Task: estimate the HSE06@PBE result for the (001) surface plane of wolframite-type magnesium wolframate (P2/c, No. 13) (4.9 Å film).
Answer: ionization energy 8.9 eV

Task: estimate the DFT-PBEsol result for the (010) surface plane of orthorhombic CrTiZrN3 (Imm2, No. 44) (8.8 Å film).
Answer: theoretical Eg 0.0 eV

Q: What does DFT (LDA) give for the (010) surface plane of orthorhombic ordered Zr0.5Ti0.5C (Pmmn, No. 59) (7.2 Å film) (remark: doubtful: it includes the strain energy of another functional's geometry)?
A: The surface energy σ is 2.8 J/m2.

Q: What does DFT-r2SCAN give for the (101) surface plane of tetragonal diplatinum silicide (I4/mmm, No. 139) (9.9 Å film)?
A: The average DOS within approximately ±0.2 eV of the Fermi level is 0.299 states/eV per atom.

Q: What does PET-OMat-S+D3(BJ) (machine-learned potential) give for GaAlB2N4 (Cm) (remark: without LO-TO splitting)?
A: The highest optical phonon frequency at Γ is 1016 cm^-1.

Task: estimate the DFT-HSE06 result for the (11-20) surface plane of rhombohedral ordered PbTe0.5S0.5 (R-3m, No. 166) (6.5 Å film).
Answer: theoretical Eg 0.2 eV

Q: What does DFT (LDA) give for SnSSe (I41md)?
A: The cell volume per atom is 24 Å^3/atom.

Q: What does DFT-PBEsol give for the (100) surface plane of orthorhombic ZrTiN (Cmmm, No. 65) (13.9 Å film)?
A: The average DOS within approximately ±0.2 eV of the Fermi level is 0.642 states/eV per atom.

Q: What does DFT-PBEsol give for a Se_P center (next to 4 B) in tetragonal B3AlP4 (P-4m2, No. 115) (12.5% Se)?
A: The lattice constant a is 3.353 Å, the c is 9.822 Å, the average distance from the dopant site to its 4 nearest neighbors is 2.153 Å and the relative change in volume per atom is 2.085 %.

Q: What does SCAN give for a P_S center (site 3 of 4) in triclinic MoReS4 (P-1, No. 2) (1 in 16)?
A: The average DOS within approximately ±0.4 eV of the Fermi level is 0.342 states/eV per atom.

Q: What does EAM (force field) give for L12 Fe3Ni (remark: doubtful: the cell and its end members may not have kept one structure)?
A: The mixing energy relative to Fe and Ni in the Fm-3m structure is -67.81 meV/atom.

Q: What does PW91 give for a (010) film of HfSnO4 (about 7 Å thick ({100} on the underlying tetragonal axes))?
A: The ionization energy is 7.8 eV.

Task: estimate the DFT-r2SCAN result for a neutral H_i center in rhombohedral graphite (carbon) (R-3m, No. 166) (under -0.75% of biaxial strain in the (0001) plane, 32-atom cell, from the pure elements) (remark: doubtful: it includes the strain energy of another functional's geometry).
Answer: ΔEf 1.7 eV

Task: estimate the DFT-PBE result for orthorhombic ordered Hf0.25Zr0.75O2 (Immm, No. 71).
Answer: heat of formation -3.4 eV/atom

Task: estimate the DFT (LDA) result for the (010) surface plane of orthorhombic Ta2NbCN2 (Amm2, No. 38) (9.1 Å film).
Answer: work function 4.7 eV

Task: estimate the DFT-r2SCAN result for a Si_As center in proustite silver orthothioarsenite (25% Si).
Answer: M_tot per cell 0.999 μ_B and maximum local spin moment 0.239 μ_B

Q: What does DFT-r2SCAN give for the (010) surface plane of orthorhombic nickel monogermanide (Pnma, No. 62) (7.0 Å film)?
A: The work function is 4.7 eV.

Q: What does PBE+D3(BJ) give for a neutral Se interstitial in Cu2SeTe (Pmm2) (32-atom cell, from the pure elements) (remark: doubtful)?
A: The ΔEf is 1.9 eV.

Task: estimate the DFT-PBE result for the (100) surface plane of tetragonal PdZnAl4 (I422, No. 97) (9.3 Å film) (remark: doubtful).
Answer: average DOS within approximately ±0.2 eV of the Fermi level 0.345 states/eV per atom

Task: estimate the DFT-PBE result for the (100) surface plane of orthorhombic PbSi2C3 (Imm2, No. 44) (6.5 Å film).
Answer: theoretical Eg 0.3 eV

Q: What does AM05 give for the (001) surface of Ni3Al4 (C2/m) (13.7 Å film) (remark: doubtful)?
A: The average DOS within approximately ±0.2 eV of the Fermi level is 0.510 states/eV per atom.

In the lab, HgS (F-43m) shows an optical gap of 0.54 eV (film, absorption edge from transmission and reflection).
Task: estimate the HSE06+D3(BJ) result for a neutral S interstitial in beta-HgS (F-43m) (32-atom cell).
Answer: theoretical maximum gap around the Fermi energy 0.504 eV, theoretical energy gap between occupied and unoccupied states 0.504 eV, M_tot per cell 0.002 μ_B and maximum local spin moment 0.000 μ_B

Task: estimate the Stillinger-Weber (force field) result for the (10-10) surface plane of wurtzite cadmium monosulfide (P6_3mc, No. 186) (14.3 Å film).
Answer: surface energy σ 0.8 J/m2

Q: What does DFT-r2SCAN give for the (100) surface of NbCrC (P4/nmm) (7.7 Å film)?
A: The work function is 3.9 eV.